First-principles data

| Compound | Symmetry | Case | Functional | Remark | Result | measured |
|---|---|---|---|---|---|---|
| GaInNAs | Pmn21 | -1% biaxial strain in the (001) plane | optB88-vdW | - | density of electronic states g(E) within roughly 0.2 eV on either side of the Fermi level 0.032 states/eV per atom; strain energy Es 1.467 meV atom⁻¹; average in-plane stress (σxx + σyy)/2 (tensile > 0) -1.155 GPa | - |
| Zn3CdBe2Se6 | P3m1, No. 156 | - | TASK | - | hole eff. mass (directional harmonic avg.) 0.637 m₀ | - |
| LiAsN2 | I-42d, No. 122 | - | HSE06 hybrid DFT | - | computed band gap 5.14 eV | - |
| Nb3TaSe2 | P4mm, No. 99 | (001)-plane biaxial strain: -1.5% | r2SCAN+D3(BJ) | - | out-of-plane strain ε⊥ for the (001) orientation 1.339 % | - |
| Al3B2P5 | R3m, No. 160 | - | HSE06 hybrid DFT | doubtful: it includes the strain energy of another functional's geometry | ΔHf -0.34 eV per atom | - |
| GaNi6Hf | P4/mmm, No. 123 | - | r2SCAN meta-GGA | - | density of electronic states g(E) within roughly 0.2 eV on either side of the Fermi level 0.735 states/eV per atom | - |
| V6N | P-31m, No. 162 | - | optB88-vdW | - | ΔHf -0.31 eV per atom | - |
| rutile tin dioxide | P4_2/mnm, No. 136 | (110)-plane biaxial strain: +2.4% | r2SCAN meta-GGA | - | computed direct gap Eg,dir 1.280 eV | unstrained SnO2 (rutile, P42/mnm): band gap = 3.54 eV (298 K, direct) |
| Zn4CdTe5 | P3m1, No. 156 | - | HSE06 hybrid DFT | - | computed band gap 1.80 eV | - |
| Cs3PS3 | R3m, No. 160 | [1-100] axis strained uniaxially by -1.5% | r2SCAN meta-GGA | - | unit cell dimension a 10.79 Å; lattice constant c 7.041 Å; crystallographic density Dx 3.659 g cm⁻³; mean NN distance 2.691 Å; minimum first-shell distance around Cs 3.450 Å; first-shell Cs bond distance (max.) 4.406 Å | - |
| WCr3Si8 | C222, No. 21 | - | DFT (PBEsol) | - | computed band gap 0.00 eV | - |
| Sr2PbO4-type cadmium stannate | - | (100)-plane biaxial strain: -2.4% | DD-r2SCANH | - | computed band gap 2.98 eV | - |
| thortveitite (scandium disilicate) | - | pressure: 6 GPa | HSE06 hybrid DFT | - | computed direct gap Eg,dir 6.759 eV | - |
| ZnNi6W | P4/mmm, No. 123 | (001)-plane biaxial strain: +2% | HSE06 hybrid DFT | - | computed band gap 0.00 eV | - |
| scandium niobate | Pnc2, No. 30 | - | SevenNet-0 (machine-learned potential) | - | volume 12.1 Å^3/atom | - |
| Au2RbKCs2P2 | Pm, No. 6 | - | RPA@r2SCAN | - | ΔHf -0.52 eV per atom | - |
| gallium(II) sulfide | R-3m, No. 166 | applied [1-100]–[0001] shear of +1.12% | DFT-LDA | - | strain energy Es 0.092 meV atom⁻¹; shear stress τ 0.131 GPa | - |
| skippenite (Bi2Se2Te) | R-3m, No. 166 | - | HSE06+D3(BJ) | - | computed direct gap Eg,dir 1.037 eV | Bi2Se2Te (alloy, R-3m): band gap = 0.25 eV (ARPES at 10-80 K) |
| InAl4P4N | R3m | - | DFT (PBEsol) | - | modulus of rigidity (Hill average) 30.46 GPa; isotropic Young's modulus in the Voigt–Reuss–Hill (VRH) scheme 82.05 GPa; elastic constant C11 120.1 GPa; elastic constant C12 80.99 GPa; elastic constant C13 54.11 GPa; elastic constant C33 188.5 GPa | - |
| In4AlGaP2As4 | Cm | - | r2SCAN meta-GGA | - | avg. distance from Al to its 4 NNs 2.500 Å; avg. distance from Ga to its 4 NNs 2.505 Å | - |
| GaAuMg2Sr | I4mm, No. 107 | - | SOGGA11 | - | density of electronic states g(E) within roughly 0.2 eV on either side of the Fermi level 0.653 states/eV per atom | - |
| ZnCd2MgS4 | P3m1, No. 156 | - | PET-MAD-S 1.6 (machine-learned potential) | - | bulk modulus 62 GPa | - |
| PbZnAs2 | R3m, No. 160 | - | r2SCAN+rVV10 | - | density of electronic states g(E) within roughly 0.2 eV on either side of the Fermi level 0.111 states/eV per atom | - |
| MgLiRbTe2 | I-4m2, No. 119 | - | DFT (PBEsol) | - | bulk modulus 19 GPa | - |